DFT (PBEsol) run on B3 ZnO, -1.2% strain applied along the [001] axis finished: calculated energy band gap = 0.6 eV; vs expt.: unstrained ZnO (zinc blende, F-43m): band gap 3.27 eV
HSE06 hybrid DFT run on Cd₆Se₃STe₂ (C2) finished: calculated energy band gap = 1.3 eV
DFT (PBEsol) run on NiLa₂P₂ (I4/mmm), under biaxial strain of +3% in the (100) plane, other dimensions fixed finished: calculated energy band gap = 0.0 eV
HSE06 hybrid DFT run on Si₅C₃ (Amm2), 16 GPa finished: calculated energy band gap = 0.0 eV
HSE06 hybrid DFT run on Ni3S (Cmcm) (remark: doubtful: it relaxed to a cell whose proportions differ from the given one's by over 8%) finished: calculated energy band gap = 0.0 eV
N12-SX run on ordered Mg₀.₂₅Zn₀.₇₅O (P-4m2), biaxially strained by +1% in the (001) plane finished: calculated energy band gap = 3.1 eV; vs expt.: Mg0.25Zn0.75O (alloy, P63mc): band gap 3.83 eV (film, optical absorption)
DD-RSH-CAM run on ScGa2AlN4 (P3m1), -1.5% biaxial strain in the (0001) plane finished: calculated energy band gap = 4.2 eV
optB88-vdW+U run on Zn₅CdSSe₅ (Cm), +1.2% shear deformation between [001] and [010] finished: calculated energy band gap = 1.4 eV
mBJ run on CdBeGeS₃O (P1), under biaxial strain of +2% in the (010) plane, other dimensions fixed finished: calculated energy band gap = 3.0 eV
SOGGA11 run on V₂B₃ (Cmcm), biaxially strained by +2% in the (001) plane finished: calculated energy band gap = 0.0 eV
HSE06 hybrid DFT run on Mg₃N₂ (R-3c), +1% strain applied along the [0001] axis finished: calculated energy band gap = 2.3 eV; vs expt.: unstrained Mg3N2 (anti-bixbyite, Ia-3): band gap 2.8 eV
PBEsol+DMFT run on W₄V (R-3m) finished: calculated energy band gap = 0.0 eV
HISS+SOC run on Ta3VW4 (Cmmm) finished: calculated energy band gap = 0.0 eV
PBEsol+DMFT run on Mn₃Sc₂HfGe₃ (Amm2) finished: calculated energy band gap = 0.0 eV
WC run on Al₂CO (R-3m) finished: calculated energy band gap = 0.7 eV
HSE06 hybrid DFT run on Lu₂O₂Te (P-3m1), at the lattice parameters of Lu₂O₂Se finished: calculated energy band gap = 1.4 eV
DFT-LDA run on CuNiTe (F-43m), 5 GPa finished: calculated energy band gap = 0.0 eV
HISS run on hexagonal GeSb₄Te₇, +1.6% strain applied along the [1-100] axis finished: calculated energy band gap = 0.5 eV; vs expt.: GeSb4Te7 (amorphous): optical gap 0.5 eV (film, optical transmission)
HSE06 hybrid DFT run on OsAu5 (Cmmm) finished: calculated energy band gap = 0.0 eV
EV93 run on SnBa₃O (Pm-3m), at the lattice parameters of Sr₃SnO finished: calculated energy band gap = 0.0 eV
HISS run on PbAl₂BaO₆ (R-3) finished: calculated energy band gap = 5.1 eV
DD-r2SCANH run on Cs5AuO2Se (P4/mmm), on the lattice of Cs5AuO2Te finished: calculated energy band gap = 3.5 eV
r2SCAN50 run on Mg3NBi (Pm-3m), at 15 GPa finished: calculated energy band gap = 3.9 eV
HISS run on CuRuZr₄ (Cmmm), biaxially strained by -0.5% in the (100) plane finished: calculated energy band gap = 0.0 eV